{"formula": "Zr4AgZn3", "sg": "P4/mmm", "xc": "r2SCAN+SOC", "calculated E_g [eV]": 0.00}
{"formula": "tungsten diphosphide", "sg": "Cmc21", "case": "+1% biaxial strain in the (001) plane", "xc": "DFT-HSE06", "calculated E_g [eV]": 0.00, "expt.": "unstrained WP2 (Cmc21): band gap 0 eV (a metal, no gap)"}
{"formula": "TaVN2", "sg": "Pmma", "xc": "mBEEF", "calculated E_g [eV]": 0.00}
{"formula": "Sn2GeSi", "sg": "R3m", "xc": "r2SCANh", "calculated E_g [eV]": 0.54}
{"formula": "Ti2TaCu3", "sg": "Pmmm", "xc": "DFT-HSE06", "remark": "doubtful: it relaxed to a cell whose proportions differ from the given one's by over 8%", "calculated E_g [eV]": 0.00}
{"formula": "LaAlSe2", "sg": "P21/m", "xc": "DFT-HSE06", "calculated E_g [eV]": 1.26}
{"formula": "Zn2SSe", "sg": "Pmn21", "xc": "DFT-HSE06", "calculated E_g [eV]": 2.76}
{"formula": "W2Ge3", "sg": "I4/mmm", "xc": "optPBE-vdW", "calculated E_g [eV]": 0.00}
{"formula": "LaCuZnGa2", "sg": "I-4m2", "xc": "HSEsol", "calculated E_g [eV]": 0.00}
{"formula": "NiCo", "sg": "Pm-3m", "xc": "GW (G0W0@PBEsol)", "calculated E_g [eV]": 0.00}
{"formula": "Mg2NBr", "sg": "R-3m", "xc": "WC", "calculated E_g [eV]": 2.14}
{"formula": "BaMg2As2O8", "sg": "R-3", "case": "at 1.5 GPa", "xc": "DFT-PBEsol", "calculated E_g [eV]": 3.65}
{"formula": "Cu3RhAl4", "sg": "Im-3m", "xc": "HISS", "calculated E_g [eV]": 0.00}
{"formula": "CaAgZnSi2", "sg": "I-4m2", "xc": "DFT-HSE06", "calculated E_g [eV]": 0.00}
{"formula": "MgZrO3", "sg": "R-3", "case": "on the lattice of MgTiO3", "xc": "HLE17", "calculated E_g [eV]": 5.05}
{"formula": "BaSiN2", "sg": "Cmce", "xc": "DFT-HSE06", "calculated E_g [eV]": 4.15, "expt.": "optical gap 4.1 eV (roughly, at an unstated temperature)"}